DFT results

With hybrid DFT (HSE06), we obtain for Be<sub>2</sub>HgTe<sub>4</sub>Zn (P3m1) a volume of 27.0 Å³ per atom.
Calculations on Co<sub>3</sub>Fe<sub>2</sub>Ni (P4mm) with hybrid DFT (HSE06) yield a volume of 11.6 Å³ per atom.
With r2SCAN+rVV10, we obtain for germanium oxide (GeO<sub>2</sub>) (Cmc2<sub>1</sub>) a maximum phonon frequency at Γ (simulation cell) of 704.9 cm⁻¹.
Calculations on ordered Rb<sub>0.75</sub>K<sub>0.25</sub>I (Cmmm) with PET-OMat-S (machine-learned potential) yield a volume of 51.0 Å³ per atom.
With hybrid DFT (HSE06), we obtain for Ac<sub>2</sub>Te<sub>6</sub>Tl<sub>3</sub>Y (C2/m) ((010) biaxial strain, ε = -1%) a volume of 38.3 Å³ per atom.
With DFT-PBEsol, we obtain for BaCdSb<sub>2</sub>Sr (Cmc2<sub>1</sub>) a bulk elastic modulus of 34 GPa.
With DD-PBE0, we obtain for Cs<sub>2</sub>Mg<sub>2</sub>S<sub>4</sub>Sr (C2/m) ((001) biaxial strain, ε = +1.6%) a calculated minimum vertical band gap of 4.599 eV.
Calculations on bismuth selenide chloride (BiSeCl) (P6<sub>3</sub>mc) with vdW-DF-cx yield a volume of 29.4 Å³ per atom.
With DFT (r2SCAN), we obtain for F<sub>4</sub>LuS<sub>4</sub>Sc<sub>3</sub> (I4mm) ((110) biaxial strain, ε = +0.75%) (remark: doubtful) a mean electronic dielectric constant ε<sub>∞</sub> of 6.965 and a long-wavelength index of refraction (isotropic average) of 2.639.
Calculations on Cu<sub>4</sub>GeS<sub>6</sub>Sn (Cm) ((100) biaxial strain, ε = +3%) with DFT-PBEsol yield a volume of 19.4 Å³ per atom.
With DFT (LDA), we obtain for Cs<sub>4</sub>P<sub>2</sub>Zn (R-3m) a volume of 38.7 Å³ per atom.
With DFT (r2SCAN), we obtain for Be<sub>2</sub>HgS<sub>2</sub>Te (P3m1) a theoretical density of 5.522 g/cc, a ⟨d<sub>NN</sub>⟩ of 2.268 angstrom, a unit-cell parameter a of 3.576 angstrom, a length of lattice vector c of 22.29 angstrom and a mean distance d<sub>avg</sub> of the 4 nearest atoms from the Be site of 2.208 angstrom.
With DFT (r2SCAN), we obtain for ScNi2Si2 (I4/mmm) a density of electronic states g(E) within roughly 0.2 eV on either side of the Fermi level of 0.684 states/eV per atom, an unscreened plasma energy averaged over polarisation directions of 5.123 eV, a Drude plasma frequency for light polarized in the basal plane of 4.470 eV, a Drude plasma energy ħω_p along the c axis of 6.228 eV, a product of resistivity and electron mean free path, averaged over directions of 9.074 10⁻¹⁶ Ω m² and a bulk resistivity × MFP, basal plane of 11.29 10⁻¹⁶ Ω m².
Calculations on AlGa<sub>2</sub>In<sub>2</sub>P<sub>5</sub> (Imm2) with DFT-PBEsol yield a volume of 22.1 Å³ per atom.
Calculations on NaLiSn2Br6 (R3) with DFT (LDA) yield an electron effective mass of 0.87 m_0.
With DFT (r2SCAN), we obtain for zinc-blende BP (F-43m) (+1.5% shear strain between [001] and [110]) (remark: without LO-TO splitting) a top zone-centre optical mode of 829 cm⁻¹. In the lab, unstrained BP (zinc blende, F-43m) shows a highest zone-centre phonon of 794 cm⁻¹ (300 K, Raman scattering).
With DFT (r2SCAN), we obtain for BCl<sub>2</sub>CsO<sub>3</sub>Zn<sub>2</sub> (R32) ((0001) biaxial strain, ε = -1.5%) a strain energy of 3.139 meV per atom and a mean in-plane normal stress in the tension-positive convention of -1.435 GPa.
Calculations on Fe<sub>3</sub>Ge<sub>2</sub>Sn (P6/mmm) (uniaxial strain ∥ [11-20]: -1.5%) with DFT-PBEsol yield a magnetic moment per atom of 0.56 Bohr magnetons per atom.
With DFT (r2SCAN), we obtain for BNiRh<sub>2</sub>Ti (P4/mmm) a magnetic moment per atom of 0.18 Bohr magnetons per atom.
With B3LYP, we obtain for F<sub>8</sub>Li<sub>6</sub>Sr (R-3) a calculated bandgap of 10.09 eV.
With HISS, we obtain for Se<sub>6</sub>Sn<sub>2</sub>Zr (C2/m) a calculated bandgap of 0.98 eV.
Calculations on S<sub>2</sub>SeTeZr<sub>2</sub> (P3m1) ((0001) biaxial strain, ε = +1%) with OFR2 yield a calculated bandgap of 0.00 eV.
Calculations on CaSnTeO6 (P312) with DFT-PBEsol yield a formation enthalpy of -1.84 eV per atom.
Calculations on AlSe<sub>4</sub>W (Cmmm) with DFT-PBEsol yield a volume of 21.8 Å³ per atom.
Calculations on Ca<sub>3</sub>P<sub>4</sub>Zn<sub>2</sub> (C2/m) with MACE-MPA-0 (machine-learned potential) yield a polycrystalline shear modulus in the Voigt-Reuss-Hill approximation of 36.23 GPa, a VRH Young's modulus of 90.15 GPa, a maximum phonon frequency at Γ (simulation cell) of 367.0 cm⁻¹, an isotropic Poisson ratio (VRH) of 0.244, a v<sub>L</sub> (polycrystal) of 5.662 km/s and a transverse sound velocity v<sub>t</sub> of the polycrystalline aggregate of 3.294 km/s.
Calculations on CrFe<sub>2</sub>NSc (P4/mmm) with optB88-vdW (remark: doubtful: it includes the strain energy of another functional's geometry) yield a formation enthalpy of -0.33 eV per atom.
With DFT (LDA), we obtain for CaSe<sub>2</sub>Y (R-3m) a density of electronic states g(E) within roughly 0.2 eV on either side of the Fermi level of 0.377 states/eV per atom and a mean carrier speed at the Fermi energy of 6.145 10⁵ m/s.
Calculations on CsI<sub>2</sub>K<sub>2</sub>ORb (I4mm) with DFT-PBEsol (remark: without LO-TO splitting) yield a top zone-centre optical mode of 263 cm⁻¹.
With HISS+SOC, we obtain for orthorhombic MoTa2CN2 (Ama2) a calculated bandgap of 0.00 eV.
With vdW-DF-cx, we obtain for RbSTeY (R3m) a wavenumber of the lowest-lying optical phonon at the Brillouin zone centre (negative if imaginary) of 71.91 cm⁻¹.
Calculations on CdP2 (Pna21) (-1.5% uniaxial strain along [010], other dimensions held) with r2SCAN50 yield a calculated minimum vertical band gap of 4.664 eV. Experimentally, unstrained CdP2 (P43212) has a band gap of 2.02 eV (single crystal, 293 K).
Calculations on RhAlCu4 (P4/mmm) with HISS yield a volume of 12.4 Å³ per atom.